DFT results

1. Mg4SrO5 in C2/m: SCAN+rVV10 calculated band gap 4.04 eV
2. GaNa2BO4 in I-4: HSE03 calculated band gap 5.37 eV
3. ordered Ta0.5Nb0.5N(10-10) surface in P-62m, film thickness 14.6 Å: HSE06 hybrid DFT calculated band gap 0.00 eV
4. IrAg2Zn8 in Immm, (001) surface, 5.7 Å film: HSE06 hybrid DFT calculated band gap 0.00 eV
5. In2BaTe4(101) surface in P4/nbm, film thickness 13.6 Å: vdW-DF3-opt2 calculated band gap 1.05 eV
6. ordered BaS0.8Te0.2 in I4/m: PBE0 calculated band gap 3.44 eV
7. Cu9ScCa2(100) surface in C2/m, film thickness 4.1 Å: r²SCAN+D3(BJ)-ATM calculated band gap 0.00 eV
8. Rh2SrB2 in Fddd: r²SCAN+D3(BJ)-ATM calculated band gap 0.00 eV
9. InSc2YN4(110) surface in Imma, film thickness 9.2 Å: HSE06 hybrid DFT calculated band gap 2.28 eV
10. Cu2LiCsBr4 in I222: DFT-LDA calculated band gap 2.20 eV
11. ordered Ga0.4Al0.6P in Cm: HSE06 hybrid DFT calculated band gap 2.29 eV
12. CaSrGe in F-43m: HSE06 hybrid DFT calculated band gap 0.92 eV
13. LaNi2SnP in P4/nmm, (100) surface, 4.3 Å film: HSE06 hybrid DFT calculated band gap 0.00 eV
14. β-Mg2P2O7 in C2/m: DD-r²SCANH calculated band gap 9.68 eV
15. ordered In0.2Ga0.8Sb(100) surface in Imm2, film thickness 8.8 Å: HSE06 hybrid DFT calculated band gap 1.14 eV
16. Ge3Si in P21/m: DFT-LDA calculated band gap 0.00 eV
17. AuLiP2(010) surface in C2/m, film thickness 8.0 Å: HSEsol calculated band gap 0.00 eV
18. AuZr3Hf3Sb2(10-10) surface in P-62m, film thickness 13.3 Å: HSE06 hybrid DFT calculated band gap 0.00 eV
19. Pd2Au5Ag2 in C2/m, (100) surface, 8.5 Å film: HSE06 hybrid DFT calculated band gap 0.00 eV
20. lutetium pyrosilicate (Lu2Si2O7) in P21/c, (010) surface plane, film thickness 15.9 Å: PBEsol+D3 calculated band gap 4.05 eV; vs measured: bulk Lu2Si2O7 (C2/m): optical gap = 7.15 eV (10 K, exciton peak in synchrotron VUV luminescence excitation)
21. Ga2IrTi5(100) surface in I4/mmm, film thickness 6.8 Å: r2SCAN meta-GGA calculated band gap 0.00 eV
22. SnAsSe3 in P63mc, sheet, 1 layer: rev-vdW-DF2 calculated band gap 0.00 eV
23. Sc3TiIr4 in P4/mmm, (110) surface, 10.9 Å film: r²SCAN+SOC calculated band gap 0.00 eV
24. CuNiSr2, film, in (10-10) orientation,, ≈7-Å-thick layer with the outermost Cu substituted by Co, indices in the ordered crystal's lattice basis: DFT (PBEsol) calculated band gap 0.00 eV
25. NbTaN(010) surface in P21/m, film thickness 6.2 Å: DFT (PBEsol) calculated band gap 0.00 eV
26. Sc3Ru2NiSn3 in P-62m, (10-10) surface, 12.8 Å film: HSE06 hybrid DFT calculated band gap 0.00 eV
27. AgH3NBr in P21/m: vdW-DF2 calculated band gap 2.42 eV
28. LiPoO2Br in P21/m: HSEsol calculated band gap 4.25 eV
29. Mg5Ga2 in C2/c, (001) surface, 6.8 Å film: HSE06 hybrid DFT calculated band gap 0.00 eV
30. PbRuLaSi in P21/m: DFT (PBEsol) calculated band gap 0.00 eV
31. In2AlGa2As4Sb in Cm: B1WC calculated band gap 0.88 eV
32. K2CsCl3(010) surface in Immm, film thickness 9.8 Å: HSE12 calculated band gap 6.28 eV